According to r²SCAN, tetragonal gallium rhodium oxide GaRh2O6 (P42/mnm) has a formation energy of -1.17 eV per atom. According to RPBE, the monoclinic tin molybdenum oxide SnMoO2(001) surface (C2/m) (remark: on the Sn side of (001), nearest to Sn) has an energy of CO2's fragments side by side in RPBE of 1.36 eV. At the r²SCAN level, InCrS2 (P2/c) shows a volume of 20.3 Å³ per atom. At the r²SCAN level, monoclinic scandium zirconium nitride ScZr23N32 (Pm) shows a bulk modulus of 205 GPa. At the r²SCAN+U level, Y2W2O7 (I41/a) shows a density of 7.95 g/cm³ and an energy above competing phases of 46 meV/atom. According to r²SCAN, Sc3HfZrCN4 (P63mc) has a shear modulus of 149 GPa and a Young's modulus of 365 GPa. According to r²SCAN, monoclinic indium aluminum arsenide InAl4As5 (P21) has a volume of 23.8 Å³ per atom. According to r²SCAN, ZrC (P63/mmc) has a volume of 13.1 Å³ per atom. In the lab, ZrC (Fm-3m) shows a volume of 12.98 Å³/atom (298 K, diffraction). At the HSE level, monoclinic Nb2SrO6 shows a calculated least direct gap of 4.53 eV. In the lab, it shows a band gap of 4.18 eV (powder, UV-vis diffuse reflectance absorption edge). At the r²SCAN level, tetragonal Y-Ni-Bi compound Y5Ni2Bi (I4/mcm) shows a shear modulus of 22 GPa and a Young's modulus of 59 GPa. At the the Bethe-Salpeter equation (on r²SCAN's bands, from HSE06's gap) level, triclinic Al16Zn8Li16Se37S2 (P1) (gap: HSE06) shows a photon energy of the first bright exciton (counted from HSE06's gap) of 2.78 eV. At the r²SCAN level, the monoclinic samarium ruthenium germanide Sm3Ru2Ge4(001) surface (C2/m) shows a surface energy of 1.23 J/m². According to r²SCAN+rVV10, monoclinic Sc2GeTe4 (C2/m) has a magnetic moment of 0.00 μB per atom. At the r²SCAN+rVV10 level, monoclinic aluminum telluride Al2Te5 (C2/m) shows an exfoliation energy of 16.7 meV/Å². At the HSE level, triclinic Si39BC39As (P1) shows a calculated band gap of 2.87 eV. At the r²SCAN level, monoclinic barium lead sulfide BaPbS2 (P21/c) shows a shear modulus of 15 GPa and a Young's modulus of 40 GPa. At the GGA-PBEsol level, rhombohedral strontium scandium hafnium nitride SrScHf2N4 (R-3m) shows a bulk modulus of 202 GPa. At the GGA-PBEsol level, the orthorhombic manganese boride MnB(010) surface (Cmcm) shows a work function of 4.48 eV. At the r²SCAN level, the (121) surface plane of YAP (AlYO3) shows an adsorption energy of whole CH4 in r2SCAN of -0.16 eV. At the G0W0 from r²SCAN level, Sr4YAlO6Cl2 (Pmma) shows a calculated band gap by G0W0 of 6.08 eV. At the r²SCAN level, orthorhombic radium gallium nitride Ra3GaN3 (Cmce) shows a volume of 21.9 Å³ per atom. According to r²SCAN+rVV10, Na3La4AgTe8 (R-3m) (no spin) has a formation energy of -1.50 eV per atom. At the r²SCAN level, orthorhombic titanium manganese silicide TiMnSi4 (F222) shows a shear modulus of 111 GPa and a Young's modulus of 261 GPa. At the r²SCAN+rVV10 level, Zr6VBr11 (P-1) shows a bulk modulus of 23 GPa. At the r²SCAN level, Li2Ir2Zn3Ga (Pn-3m) shows a formation energy of -0.43 eV per atom. According to r²SCAN, the hexagonal Mg-Au-Ga compound MgAuGa(30-32) surface (P-62m) has a work function of 3.96 eV. At the r²SCAN level, monoclinic iron cobalt silicide Fe7Co12Si5 (C2/m) shows a density of 7.74 g/cm³, an energy above competing phases of 7 meV/atom, a cohesive energy of 5.07 eV/atom and a states at Fermi level of 0.21 per eV per atom. At the r²SCAN level, triclinic Tl2SbF7 (P-1) shows a shear modulus of 6 GPa and a Young's modulus of 15 GPa. At the r²SCAN level, Sc2P3N7 (P-421m) shows a bulk modulus of 196 GPa. At the HSE level, orthorhombic Fe3B2O6 (Pnnm) shows a calculated least direct gap of 3.14 eV. According to r²SCAN, the orthorhombic Ta-Re-Be compound TaReBe(021) surface (Cmcm) (remark: on (021), next to Ta) has a barrier to splitting gaseous CH4 in r2SCAN of 0.19 eV, a barrier to splitting adsorbed CH4 in r2SCAN of 0.53 eV and a transition-state energy for splitting CH4 in r2SCAN of 0.19 eV. According to HSE, hexagonal mercury molybdenum telluride HgMoTe2 (P63/mmc) has a calculated least direct gap of 1.12 eV.